compound	symmetry	system	functional	remark	result	observed
NiNaIO6	No. 149	(2-1-11) slab, non-spin-polarized	DFT (r2SCAN)	may be polar	γ_surf 1.06 J m⁻²	-
Na2MgZrP2O12S	No. 9	-	BSE on r²SCAN	-	P K-edge linear dichroism 0.65 Mb; BSE depth of the lowest-energy P K-edge XAS peak below the CBM -1.1 eV	-
ZnNa2SiTe4	No. 121	(110) slab	r²SCAN+rVV10	may be polar	γ_surf 0.73 J m⁻²	-
brownmillerite Al2Ca2O5	-	-	Boltzmann equation in r²SCAN	-	relative coherence contribution to the lattice thermal conductivity at room temperature (BTE, r2SCAN) 16.13 %; anisotropy factor κ_lat(max)/κ_lat(min) at room temperature from the BTE with the r2SCAN meta-GGA 1.33; minimum principal component of κph(300 K) from the BTE at the r²SCAN level 4.67 W/m·K; mean fractional phonon linewidth at room temperature from r²SCAN Boltzmann transport calculations 3.34 %; mean phonon thermal conductivity at room temperature calculated with the r2SCAN functional 5.46 W/m·K	-
manganese tin hydride (Mn3SnH)	No. 221	(110) slab	DFT (r2SCAN)	-	γ_surf 1.27 J m⁻²	-
Zr6NiBi2	P-62m	(10-10) surface, no spin	DFT (r2SCAN)	-	work function 3.88 eV	-
titanium nickel antimonide (Ti4NiSb2)	No. 140	-	DFT (r2SCAN)	-	enthalpy of formation -0.52 eV atom⁻¹	-
lutetium iridium germanide (Lu2IrGe2)	No. 12	-	r²SCAN, Reuss's bound at 300 K	-	bulk modulus in the Reuss approximation at room temperature from the r2SCAN meta-GGA 108.6 GPa	-
magnesium mercury telluride (Mg2HgTe3)	No. 44	temperature: 300, grain: 20	Boltzmann equation in r²SCAN+rVV10	-	average lattice thermal conductivity at room temperature from the Boltzmann transport equation with r2SCAN 1.66 W/m·K; minimum principal component of κph(300 K) from the BTE at the r²SCAN level 1.40 W/m·K; anisotropy factor κ_lat(max)/κ_lat(min) at room temperature from the BTE with the r2SCAN meta-GGA 1.45; mean fractional phonon linewidth at room temperature from r²SCAN Boltzmann transport calculations 3.01 %; relative coherence contribution to the lattice thermal conductivity at room temperature (BTE, r2SCAN) 4.26 %; average κ_lat (r2SCAN+vdW, 300 K, grain size 20 nm) 0.626 W/m·K	-
MoRh2 intermetallic	No. 62	(013) slab	DFT (r2SCAN)	-	γ_surf 2.91 J m⁻²	-
strontium titanium oxide (Sr2Ti6O13)	No. 12	-	DFT (r2SCAN)	-	net magnetization 0.00 Bohr magnetons per atom	-
strontium cobalt boride (SrCo2B2)	No. 139	-	DFT (r2SCAN)	-	V/N 13.6 Å³/atom	-
A15 Ta3Sb	-	-	DFT (r2SCAN)	-	calculated VBM–CBM gap 0.00 eV	band gap 0 eV (a metal, no gap)
AsSe2	No. 4	(10-1) slab	r²SCAN+rVV10	-	ionization energy 5.59 eV	-
Sc3SiS2	No. 71	-	DFT (r2SCAN)	-	√⟨v_F²⟩ 6.63 10⁵ m/s; ħω_p,a 3.89 eV; plasma frequency for light polarized along b 4.49 eV; plasma frequency ωp along c 4.03 eV	-
Bi4CdSe7	P21/m	-	hybrid DFT (HSE06)	-	calculated VBM–CBM gap 1.34 eV	-
BiBO3	No. 14	-	r²SCANh, of the electrons alone, at long wavelengths	-	birefringence magnitude 0.091; refractive index 2.000	-
strontium gallium sulfide (SrGa2S4)	No. 70	(112) slab	DFT (r2SCAN)	-	γ_surf 0.49 J m⁻²	-
Pd4In3 intermetallic	No. 148	-	r²SCAN, with independent particles	-	k_film(365 nm) 2.03; refractive index n of the film at 365 nm 2.01	-
La4Bi2Te	I4/mmm	-	r²SCAN+rVV10	the magnetic order is undecided	highest magnetic moment on any atom 0.15 Bohr magnetons; magnetisation μ0M 0.01 T; modulus of the electron spin polarization P(EF) 8 %; energy gain of the FM state over the most stable alternative spin configuration 1 meV per magnetic atom	-
silver cadmium indium sulfide (AgCd2InS4)	No. 8	-	hybrid DFT (HSE06)	-	Nv*K* for holes (HSE06) 2.9; HSE06 hole effective mass along the lightest direction 0.33 m0; mh* in the heaviest direction (HSE06) 13.88 m0; minimum vertical separation between the two highest valence bands near the VBM (HSE06) 0.16 eV; assured hole Fermi surface complexity factor (HSE06) 2.6; assured HSE06 hole DOS effective mass 1.57 m0	-
ilmenite NaSbO3	No. 148	-	DFT (r2SCAN)	-	bulk modulus K 85 GPa	-
SnSb4O12	No. 60	(001) slab	DFT (r2SCAN)	may be polar	γ_surf 0.74 J m⁻²	-
Y2HgO4	P-3m1	-	DFT (r2SCAN)	-	r2SCAN electronic dielectric constant 4.15	-